First-principles data

HISS predicts that CuAg(101) surface [P4/nmm, tetragonal] (8.3 Å thick film) has a theoretical band gap of 0.00 eV. HSE06 predicts that Cu9Ca2Sr(100) surface [C2/m, monoclinic] (8.4 Å thick film) has a theoretical band gap of 0.00 eV. HISS gives B2 CdCa a theoretical band gap of 0.00 eV. HSE06 gives GaCaLiN2(010) surface [P2_1/c, monoclinic] (3.4 Å thick film) a theoretical band gap of 2.31 eV. optB88-vdW gives the (001) surface of triclinic IrTe2 [P-1] (8.5 Å film) a theoretical band gap of 0.00 eV. In the lab, bulk IrTe2 (C2/m) shows a band gap of 0 eV (a metal, no gap). HSE06+D3 gives a 2D form of GaInS2Se [Cmc2_1, orthorhombic] (thickness of 3 layers) (remark: doubtful: the cell may not be fully relaxed) a theoretical band gap of 2.62 eV. WC gives Ta6RhNi [Pm-3] a theoretical band gap of 0.00 eV. r²SCAN predicts that PtFeHf4(101) surface [P4/mcc, tetragonal] (8.3 Å thick film) has a theoretical band gap of 0.00 eV.